First-principles data

Cu₄Mg₄AsP₃ (P4̄3m) by r²SCAN -> computed smallest direct gap 0.868 eV
corundum vanadium(III) oxide by GGA-PBE (remark: doubtful) -> density of states within about 0.2 eV of the Fermi level 0.266 states/eV per atom, spin polarisation near the Fermi level 30.83 %
Mo4S3Te5 (Cm), -3.6% uniaxial strain along [010] by rVV10 -> volume 23 Å³ per atom
PdZnP₄ (Pc) by HSEsol -> computed band gap 1.0 eV
Td-tantalum iridium telluride, (001) biaxial strain, ε = -1% by r2SCAN+D3(BJ) -> lattice constant a 3.745 Å, lattice constant b 12.42 Å, lattice constant c 13.57 Å, density 9.293 g/cm³, mean distance to the nearest neighbour 2.689 Å, shortest distance from Te to its first shell of neighbours 2.647 Å; vs measured: TaIrTe4 (Pmn21): a = 3.75, b = 12.46 Å (STEM imaging and electron diffraction, on the paper's own axes)
Pd₃P₂S₈ (palladium thiophosphate) (P3̄m1), -3% axial strain in the [11̄00] direction by PBE+D3(BJ) -> electron effective mass 1.05 electron masses
Nd₂CuO₄ (neodymium cuprate) (I4/mmm) by PET-OMat-S (machine-learned potential) -> volume 14 Å³ per atom; vs measured: volume 13.45 Å³/atom (20 K, diffraction)
InGa₇Se₇S (P3m1), +2% axial strain in the [112̄0] direction by PBE+D3(BJ) -> electron effective mass 0.10 electron masses
LaTe₂ (lanthanum ditelluride) (P4/nmm) by TPSS (remark: doubtful: it includes the strain energy of another functional's geometry) -> formation energy -1.5 eV per atom
Mg₂GeSiO₆ (R3) by PBE+U -> hole mass (harmonic mean over directions) 2.268 m_e
Ga2NAs (P-4m2) by MACE-MPA-0 (machine-learned potential) (remark: doubtful: it relaxed to a cell whose proportions differ from the given one's by over 8%) -> formation energy -0.1 eV per atom
HfTiNb₂Si₄ (Pm), (100) biaxial strain, ε = -0.75% by rev-vdW-DF2 -> density of states within about 0.2 eV of the Fermi level 0.480 states/eV per atom
HfWO5 (I4mm) by r²SCAN -> formation energy -2.7 eV per atom
Hf₃CoPd₂Ge₃ (Amm2) by PET-OMat-S (machine-learned potential) -> volume 16 Å³ per atom
SrHfTe₆, ultrathin sheet, biaxial strain ε∥ = +4% by revPBE -> density of states within about 0.2 eV of the Fermi level 0.481 states/eV per atom
Ga₂AlSbAs₂ (P3m1) by MACE-MPA-0 (machine-learned potential) (remark: without LO-TO splitting) -> highest zone-center phonon 338 cm⁻¹